Computed values

| Crystal | Symmetry | System | Functional | Result | experimental value |
|---|---|---|---|---|---|
| silver aluminum telluride | Pmn21 | - | HSE06 | computed E_gap 0.66 eV | AgAlTe2 (I-42d): band gap = 2.35 eV |
| Ti4Ni4Ge3Si5 | Pm | Co substituting for Ni (site 1 of 4), 1 in 8 | MACE-MPA-0 (machine-learned potential) | ΔE_sub 0.07 eV | - |
| (101)-oriented CrRu5Al4 surface | P4/mmm | slab thickness = 11.6 Å | v2-sregTM | computed E_gap 0.00 eV | - |
| ordered Hf0.75Ti0.25Se1.25Te0.75 | P3m1 | Cl substituting for Se (ClSe) (site 5 of 5), Cl doping level: 5% | r2SCAN+D3(BJ) | DOS within ~0.4 eV of E_F 0.332 states/eV per atom | - |